ordered Sr0.8Ca0.2S in I4/mmm, #139, neutral sulfur vacancy (V_S) (next to 4 Ca and 2 Sr), 30-atom supercell, referenced to the pure elements | MACE-MPA-0 (machine-learned potential) | energy of formation: 4.65 eV
In4Fe3RuGa4 in Imm2, #44 | GGA-PBEsol | density: 8.642 g/cm3 | mean nearest-neighbour distance: 2.476 angstrom | a-axis length: 4.324 angstrom | unit-cell edge length b: 9.177 angstrom | unit-cell parameter c: 9.749 angstrom | Ru–neighbour distance averaged over the 14 closest atoms: 2.923 angstrom
Y2AgSn in P4/mmm, Cu substituting for Ag, 1 in 8 | r²SCAN | a-axis length: 5.012 angstrom | unit-cell parameter c: 4.003 angstrom | average nearest-neighbor distance at the 14-coordinate dopant site: 3.399 angstrom | ΔV_atom/V_atom: -0.618 %
Pd3Ge4 in R-3m, #166 | MACE-MPA-0 (machine-learned potential) | Hill shear modulus: 16.96 GPa | Young's modulus (Voigt–Reuss–Hill average): 48.19 GPa | elastic stiffness c11: 107.1 GPa | elastic stiffness c12: 96.45 GPa | elastic stiffness c13: 83.99 GPa | elastic stiffness c33: 184.1 GPa
AgAlSiTeSe3 in P1, #1 | r²SCAN | formation energy: -0.54 eV atom⁻¹
Ti2InN in R3m, #160, neutral boron interstitial defect (B_i), 28-atom supercell, referenced to the pure elements | r²SCAN | energy of formation: 2.03 eV
AgZn7Ga4 in P-3m1, #164 | r²SCAN | D(E) averaged from about 0.4 eV below to about 0.4 eV above EF: 0.257 states/eV per atom
Ta5W4Ru(110) surface in P4/mmm, #123, 9.0 Å slab | SCAN+rVV10 | WF: 4.87 eV
Mg4Nb2O9 in P-3c1, #165 | r²SCAN | formation energy: -3.06 eV atom⁻¹ [lab value: formation enthalpy = -4424 kJ/mol (powder, DSC heat of reaction of MgO with Nb2O5)]
Ta7Nb5 in Cmmm, Ti substituting for Nb (site 3 of 3), 1 in 10 | GGA-PBEsol | D(E) averaged from about 0.4 eV below to about 0.4 eV above EF: 1.376 states/eV per atom
Ti6IrGe2 in P-62m, #189, neutral germanium vacancy (V_Ge), periodic cell with 27 atoms | r²SCAN | avg. 1NN radial relaxation around the defect (+ outward, − inward): 0.026 angstrom | maximum change in position of a host atom: 0.166 angstrom
Zr3FeAl3Si2 in P31m | DFT-LDA | D(E) averaged from about 0.4 eV below to about 0.4 eV above EF: 0.656 states/eV per atom
SrMgZn(101) surface in P4/nmm, #129, 7.9 Å slab | HSE03 (remark: doubtful: it includes the strain energy of another functional's geometry) | surface energy γ: 0.69 J/m2
ZrMoN in P4/nmm, #129 | r2SCAN+SOC | computed band gap: 0.00 eV
CrGa2Sb2(010) surface in Ibam, #72, 11.7 Å slab | TASK (remark: doubtful) | WF: 4.31 eV
Ag2SiSe3(100) surface in Cmc2_1, #36, 12.0 Å slab | GGA-PBEsol | surface energy γ: 0.11 J/m2
Ag2HgGeSe3Te(010) surface in Cm, #8, 12.6 Å slab | GGA-PBEsol | ionisation energy: 5.50 eV
AuNi5Te8 in I-4m2 | GGA-PBEsol | D(E) averaged from about 0.4 eV below to about 0.4 eV above EF: 0.609 states/eV per atom
ScZnIn2(001) surface in Cmcm, #63, 12.4 Å slab | HSE | WF: 3.93 eV
Co3Ag2Cu2 in I4mm, (100) surface, 6.6 Å film | GGA-PBEsol | surface energy γ: 1.81 J/m2
HfFeCo4 in F-43m, #216, nickel dopant on a cobalt site (Ni_Co), 1 in every 16 substituted | HSE (remark: doubtful: the cells may be in different spin or electronic states, so their differences needn't come from the stated change) | D(E) averaged from about 0.4 eV below to about 0.4 eV above EF: 0.386 states/eV per atom | electron spin polarization in an energy window around EF: -11.10 % | total spin moment ms of the cell: 36.81 Bohr magnetons
Sr2CN2F2(11-20) surface in P-3m1, #164, 6.0 Å slab | optB88-vdW | E_vac − E_CBM: 1.56 eV
SrCu2As2, (100) film, film thickness ~11 Å, plane indexed on the ordered lattice, Pd replacing the outermost Cu atoms | HSE | WF: 4.24 eV
Sn3Se4 in R-3m, #166 | HSE | D(E) averaged from about 0.4 eV below to about 0.4 eV above EF: 0.373 states/eV per atom